Formation energy, by material and method

orthorhombic YF3 (Pnma): experiment: -1718.8 kJ/mol, or -4.4535 eV/atom (formation enthalpy, 298 K); -1718.4 kJ/mol, or -4.4525 eV/atom (formation enthalpy, 298 K) | calculated: PBEsol -4.161 eV/atom; PBE0 -4.34 eV/atom; LDA -4.438 eV/atom
chalcopyrite AgGaTe2: experiment: -140.2 kJ/mol, or -0.3633 eV/atom (formation enthalpy); -119.6 kJ/mol, or -0.3099 eV/atom (formation enthalpy, 298 K, EMF) | calculated: r2SCAN -0.341 eV/atom; PBE -0.286 eV/atom; HSE06 -0.403 eV/atom
Tl2CO3 (C2/m): experiment: -700 kJ/mol, or -1.209 eV/atom (formation enthalpy, 298 K); -699.6 kJ/mol, or -1.208 eV/atom (formation enthalpy, 298.15 K) | calculated: HSE06 -1.161 eV/atom; the learned potential PET-MAD, at its own relaxed structure and not DFT's -1.232 eV/atom; r2SCAN -1.245 eV/atom
SrI2·H2O (Pnma): experiment: -212.2 kcal/mol for SrI2(H2O)1, or -1.534 eV/atom (formation enthalpy, single crystal, 298 K); -886.6 kJ/mol for SrI2(H2O)1, or -1.531 eV/atom (formation enthalpy) | calculated: r2SCAN+rVV10 -1.562 eV/atom; r2SCAN -1.541 eV/atom
LiMgAlH6 (P321): experiment: -186.4 kJ/mol, or -0.2147 eV/atom (formation enthalpy) | calculated: r2SCANh -0.261 eV/atom; HSE06 -0.221 eV/atom; r2SCAN -0.252 eV/atom
wurtzite ZnO (P63mc): experiment: -350.5 kJ/mol, or -1.816 eV/atom (formation enthalpy, wurtzite, 298.15 K); -349.6 kJ/mol, or -1.812 eV/atom (formation enthalpy); -348.28 kJ/mol, or -1.8048 eV/atom (formation enthalpy, zincite, 298 K); -348.3 kJ/mol, or -1.805 eV/atom (formation enthalpy, zincite, 298 K) | calculated: PBE0 -1.555 eV/atom; r2SCAN -1.636 eV/atom; PBEsol -1.489 eV/atom
vacancy-ordered double perovskite K2PdCl6 (Fm-3m): experiment: -1187 kJ/mol, or -1.367 eV/atom (formation enthalpy, single crystal, 298 K); -1188 kJ/mol, or -1.368 eV/atom (formation enthalpy, 298.15 K); -277 kcal/mol, or -1.33 eV/atom (formation enthalpy) | calculated: r2SCAN -1.398 eV/atom; r2SCAN+rVV10 -1.465 eV/atom; HSEsol -1.287 eV/atom
LaZn4 (Cmcm): experiment: -162 kJ/mol, or -0.3358 eV/atom (formation enthalpy, powder, 298 K, solution calorimetry in liquid tin) | calculated: PBE -0.335 eV/atom; r2SCAN -0.373 eV/atom; PBEsol -0.318 eV/atom
Tl2O (R-3m): experiment: -175 kJ/mol, or -0.605 eV/atom (formation enthalpy, 298 K) | calculated: r2SCAN -0.664 eV/atom; PBE -0.564 eV/atom; LDA -0.665 eV/atom
SiO2 (Cc): experiment: -907.4 kJ/mol, or -3.135 eV/atom (formation enthalpy, 298.15 K, assessed thermochemical data) | calculated: r2SCAN -3.013 eV/atom; LDA -3.137 eV/atom; PBEsol -2.884 eV/atom
alpha-NaNH2 (Fddd): experiment: -28.4 kcal/mol, or -0.308 eV/atom (formation enthalpy, 298 K); -124 kJ/mol, or -0.321 eV per atom (formation enthalpy, at 298 K, from a table of selected values); -123.84 kJ/mol, or -0.32088 eV/atom (formation enthalpy, 298 K); -28.1 kcal/mol, or -0.305 eV/atom (formation enthalpy, single crystal, 298 K) | calculated: r2SCAN -0.415 eV/atom; PBEsol -0.396 eV/atom; PET-OMAD-S (machine-learned potential) -0.409 eV/atom
K2WCl6 (Fm-3m): experiment: -1380 kJ/mol, or -1.589 eV/atom (formation enthalpy, single crystal, 298 K); -1359 kJ/mol, or -1.565 eV/atom (formation enthalpy, 298 K, combustion calorimetry) | calculated: r2SCAN -1.528 eV/atom; PBE -1.36 eV/atom; PBEsol -1.38 eV/atom